GGA-PBE run on MnPS3, sheet (remark: not the ground state) finished: largest spin moment on one atom = 4.213 μB
PBE+U run on Al2 Eu5 Ru3 (I213) finished: largest spin moment on one atom = 6.780 μB
GGA-PBEsol run on Cl6 Mn1 Ti1, isolated sheet, biaxial in-plane strain ε = -2.4% finished: largest spin moment on one atom = 4.154 μB, energy relative to the unstrained cell = 6.290 meV/atom, mean in-plane stress, positive in tension = -0.779 N/m
r²SCAN run on Li2Hf2MnF14 (C2/m) finished: largest spin moment on one atom = 3.120 μB
r²SCAN run on Cr1 Nb1 O4 (I-4m2), under biaxial strain of -0.5% in the (110) plane finished: largest spin moment on one atom = 2.848 μB, energy relative to the unstrained cell = 0.489 meV/atom, mean in-plane stress, positive in tension = -1.091 GPa
GGA-PBE run on hexagonal MnTe, under biaxial strain of -3% in the (0001) plane, other dimensions fixed finished: largest spin moment on one atom = 4.004 μB, energy relative to the unstrained cell = 15.43 meV/atom, mean in-plane stress, positive in tension = -3.501 GPa, mean Fermi velocity = 3.434 10⁵ m/s; vs experiment: unstrained MnTe (NiAs type, P63/mmc): ordered moment = 5 μB (for Mn)
GGA-PBE run on NaTiSi2O6 pyroxene (C2/c), -0.75% uniaxial strain parallel to [100] finished: largest spin moment on one atom = 0.837 μB, energy relative to the unstrained cell = 0.377 meV/atom, uniaxial stress, positive in tension = -1.202 GPa
DFT-LDA run on Ni1 P1 S3 (C2/m), -1% uniaxial strain parallel to [100] finished: largest spin moment on one atom = 0.884 μB; vs experiment: unstrained Ni1 P1 S3 (monoclinic layered honeycomb, C2/m): ordered moment = 1.05 μB (for Ni, quoted from earlier experiment)
HSEsol run on NaMnVF6 (P42nm), +1% biaxial strain in the (001) plane, other dimensions held finished: largest spin moment on one atom = 4.638 μB
HSEsol run on Ba2 Fe1 O6 Ta1 (P4/mmm) (remark: not the ground state) finished: largest spin moment on one atom = 4.227 μB
HSEsol run on Hf2 N3 V1 (Immm), ferromagnetic finished: largest spin moment on one atom = 1.875 μB
PBE+U run on B1 Cr1 O5 Sn1 (P3121) finished: largest spin moment on one atom = 1.140 μB
PBE+U run on B2 Ca2 Mn1 O6 (P21/c) finished: largest spin moment on one atom = 4.620 μB
PBE+U run on Fe2 Li3 Mn1 O6 (C2/m) finished: largest spin moment on one atom = 4.260 μB
GGA-PBE run on ordered Rb0.5K0.5Mn2As2 (Cmmm) finished: largest spin moment on one atom = 3.080 μB
GGA-PBE run on Ag1 Cr1 S2 (R3m) finished: largest spin moment on one atom = 2.672 μB; vs experiment: ordered moment = 2.66 μB (for Cr, at 1.5 K, by neutron diffraction, on a powder)
PBE+U run on Mn2 O10 Sc1 Sr5 (I4/mmm) finished: largest spin moment on one atom = 3.520 μB
GGA-PBE run on Cs2 Fe5 Sb4 (Cmcm) finished: largest spin moment on one atom = 2.700 μB
GGA-PBE run on Cu1 Gd1 Sn1 (P63mc), uniaxial [1-100] strain of +2%, laterally clamped finished: largest spin moment on one atom = 6.805 μB, energy relative to the unstrained cell = 3.434 meV/atom, uniaxial stress, positive in tension = 2.664 GPa; vs experiment: unstrained Cu1 Gd1 Sn1 (P63mc): ordered moment = 6 μB (polycrystal, for Gd, 4 K, neutron powder diffraction)
HSE03 run on WVS2Te2 (P3m1) finished: largest spin moment on one atom = 1.063 μB
r²SCAN run on NiAs-type MnSe (P63/mmc) finished: largest spin moment on one atom = 4.326 μB
GGA-PBEsol run on CdMnS2 (Cm) finished: largest spin moment on one atom = 4.089 μB
GGA-PBEsol run on lambda-MnO2, magnetic moments reversed on every other (001) plane finished: largest spin moment on one atom = 2.647 μB, energy relative to the ferromagnetic start = -14.21 meV per Mn atom; vs experiment: MnO2 (P42/mnm): ordered moment = 2.34 μB (for Mn)
r²SCAN run on RbK2CrF7 (P4/mbm) finished: largest spin moment on one atom = 1.960 μB